DFT results

| Formula | Space group | System | Theory | Remark | Result | experiment |
|---|---|---|---|---|---|---|
| cubic nickel diarsenide | - | - | SevenNet-0 (machine-learned potential) | - | shear modulus (Hill average) 23.37 GPa; Young's modulus (Hill average) 65.60 GPa; elastic constant C11 144.4 GPa; elastic constant C12 97.65 GPa; elastic constant C44 23.36 GPa; Poisson's ratio (Hill average) 0.403 | - |
| zirconium carbosulfide MAX phase | P6$_3$/mmc | +2.4% biaxial strain in the (11-20) plane | DFT-PBE | - | density of states within about 0.2 eV of the Fermi level 0.208 states/eV per atom | - |
| trigonal InGa$_2$Sb$_2$As | P3m1 | -0.5% biaxial strain in the (11-20) plane | DFT-PBEsol | - | density of states within about 0.2 eV of the Fermi level 0.082 states/eV per atom; energy relative to the unstrained cell 0.476 meV/atom; mean in-plane stress, positive in tension -0.499 GPa | - |
| orthorhombic TaNbN$_2$ | Imm2 | - | DFT-PBEsol | doubtful | mean electronic relative permittivity 23.18; long-wavelength refractive index (mean over directions) 4.814 | - |
| orthorhombic TaOSe | Cmmm | - | SevenNet-0 (machine-learned potential) | - | volume 16.5 Å³ per atom | - |
| orthorhombic CrTaNbC$_3$ | Amm2 | spins ferromagnetic | DFT-PBEsol | - | lattice constant a 4.376 Å; lattice constant b 4.370 Å; lattice constant c 12.98 Å; density 9.685 g/cm³; mean distance to the nearest neighbour 2.121 Å | - |
| orthorhombic SrLaFe$_2$O$_5$ | Pmc2$_1$ | - | DFT (r2SCAN) | - | largest spin moment on one atom 3.970 μB | - |
| hexagonal WN$_2$ (tungsten dinitride) | P6$_3$/mmc | -1.2% uniaxial strain along [0001] | DFT-PBE | - | mean transverse strain 0.328 % | - |
| rhombohedral Ni$_3$TeO$_6$ (nickel orthotellurate) | R3 | - | SevenNet-0 (machine-learned potential) | - | volume 10.7 Å³ per atom | volume = 10.37 Å³/atom (292 K, diffraction) |
| CdMg2ZnS3Se | Cm | +1.2% biaxial strain in the (001) plane | DFT-PBEsol | - | mean electron mass 0.19 electron masses | - |
| BaSrTi2O6 | P4/mmm | - | DFT (r2SCAN) | - | energy of formation -3.47 eV per atom | - |
| hexagonal SiSn | P6$_3$mc | - | optB88-vdW | - | volume 28.5 Å³ per atom | - |